Calculated properties

With LDA, we obtain for chalcopyrite-type zinc silicon phosphide a K_0 of 99 GPa. Experiment gives it a bulk modulus of 97.5 GPa (powder).

Calculations on the (010) face of titanium dioxide-II in Pbcn (5.6 Å thin film) with PBE yield a specific surface energy of 0.76 J/m². As measured, TiO2 (rutile, P42/mnm) has a mean surface energy of 2.2 J/m² (anhydrous surface).

With PBEsol, we obtain for the (001) face of BaSi (barium monosilicide) in Cmcm (6.1 Å thin film) an E_vac − E_F of 2.68 eV.

Calculations on the (010) face of Ge2 Ni1 Pd1 in P2₁/m (7.1 Å thin film) with PBE yield a mean nearest-neighbour distance of 2.385 Å, a film thickness (nucleus to nucleus) of 5.338 Å and a minimum interatomic distance of 2.314 Å.

With r2SCAN, we obtain for an I substitutional on S (site 3 of 4) in Nb1 S4 Se2 W2 in Cm (1 out of 12) a D(E) averaged from about 0.4 eV below to about 0.4 eV above E_F of 0.217 states/eV per atom.

Calculations on the (11-20) face of NiAl₃ (nickel trialuminide) in R-3m (4.3 Å thin film) with PBE yield a specific surface energy of 1.29 J/m².

With PBEsol, we obtain for Ga substituting for Si (12-fold site) in C49 TiSi2 in Cmcm (12.5% Ga) a lattice parameter along the a axis of 3.535 Å, a b-axis length of 13.38 Å, a length of lattice vector c of 3.581 Å, an average bond length at the dopant site (12 nearest neighbors) of 2.752 Å and a per-atom volume change ΔV/V_0 of 1.473 %.

With PBE+rVV10L, we obtain for the (10-10) surface of wurtzite ZnO in P63mc (5.6 Å film) an E_vac − E_CBM of 4.55 eV. Experiment gives it an electron affinity of 4.6 eV (single crystal, (10-10) face, sputtered and annealed, extrapolated to time zero after annealing, ARUPS).

Calculations on the (110) face of TiAl (titanium aluminide) in Pmmm (9.5 Å thin film) with PBE yield a computed bandgap energy of 0.00 eV. In the lab, bulk TiAl (P4/mmm) shows a band gap of 0 eV (metallic, no gap).

With PBEsol, we obtain for Cr1 Na1 Se2 in R-3m a lattice parameter along the a axis of 3.718 Å and a length of lattice vector c of 20.24 Å. Experimentally, it has a = 3.71, c = 20.29 Å (F5_1 type).

Calculations on Sb2Se3 in Pnma with PBE+D3(BJ) yield a lattice parameter along the a axis of 11.68 Å, a b-axis length of 3.990 Å, a length of lattice vector c of 11.34 Å, a theoretical density of 6.039 g/cc, a mean nearest-neighbour distance of 2.690 Å and a mean interlayer distance of 5.841 Å. As measured, it has a = 11.741, b = 3.962, c = 11.585 Å (orthorhombic, 40 K, Pnma setting, powder XRD, on the paper's own axes) and a density of 5.84 g/cm³ (orthorhombic).

Calculations on a 2D slab of S2 Se2 Sn1 Zr1 in P2/m (layer count 1) with PBE+D3(BJ) yield a formation energy of -0.83 eV/atom.